Within PBEsol, trigonal KNaAg2Te2 in P-3m1, #164 is found to have a CBM effective mass of 0.06 m_0.
Within HISS+SOC, rhombohedral TiSi6C7 in R3m, #160 is found to have a calculated minimum direct band gap of 2.601 eV.
orthorhombic Ta3OsRu2Fe3Zn3 in Imm2, #44 was studied in r²SCAN, where its total magnetic moment per atom equals 0.2 Bohr magnetons per atom.
MgZnO2 in R3m (-1.5% biaxial strain in the (0001) plane) was studied in rigid-ion Morse (force field), where its average volume per atom equals 12 Å³ per atom.
Hf2TaInC in P4/mmm was studied in LDA, where its calculated band gap Eg equals 0.0 eV.
monoclinic Sr2PbO4 (strontium orthoplumbate) in P2_1/m, #11 was studied in revPBE0 (remark: without LO-TO splitting), where its ω_max(Γ) equals 656 cm-1.
orthorhombic HfV3O8 in Immm, #71 was studied in SevenNet-0 (machine-learned potential), where its highest Γ-point phonon frequency of the simulation cell equals 713.7 cm-1.
PMCA CZTS was studied in r²SCAN, where its energy relative to the I-4 phase equals 3.44 meV/atom.
rhombohedral Zr2CAs in R3m, #160 was studied in r²SCAN, where its density of states within about 0.2 eV of the Fermi energy equals 0.543 states/eV per atom, its average electron speed at the Fermi level equals 3.714 10⁵ m/s, its unscreened plasma energy averaged over polarisation directions equals 3.619 eV, its free-carrier plasma energy in the ab plane equals 4.012 eV, its c-axis Drude plasma frequency equals 2.664 eV and its directionally averaged resistivity–mean free path product equals 15.43 10⁻¹⁶ Ω m².
tetragonal MgLaY in I4mm, #107 (+3.38% shear strain between [110] and [001]) was studied in PET-MAD-S 1.6 (machine-learned potential), where its E(ε) − E(0) equals 3.103 meV/atom and its shear stress σs equals 0.920 GPa.
Within PET-MAD-S 1.6+D3(BJ) (machine-learned potential), tetragonal MgCdZn2Te4 in I-42m, #121 is found to have an average volume per atom of 31 Å³ per atom.
NiAs-type MgTe in P63/mmc (+3% shear strain between [1-100] and [11-20]) was studied in PBEsol, where its E(ε) − E(0) equals 1.592 meV/atom and its shear stress σs equals 0.659 GPa.
γ-gallium selenide (-1% uniaxial strain along [1-100]) was studied in r²SCAN+D3(BJ), where its lowest zone-centre optic mode frequency (negative when imaginary) equals 59.19 cm-1.
monoclinic Mg3BiClI2 in Pm, #6 was studied in r²SCAN+D4+SOC, where its average volume per atom equals 36 Å³ per atom.
When V3Ir (Pm-3n) is measured, the volume is 13.70 Å³/atom (diffraction). cubic V3Ir in Fm-3m, #225 was studied in PBEsol, where its average volume per atom equals 13 Å³ per atom.
α-VIr (-1% uniaxial strain along [100]) was studied in SevenNet-l3i5 (machine-learned potential) (remark: doubtful: it relaxed to a cell whose proportions differ from the given one's by over 8%; without LO-TO splitting), where its ω_max(Γ) equals 266 cm-1.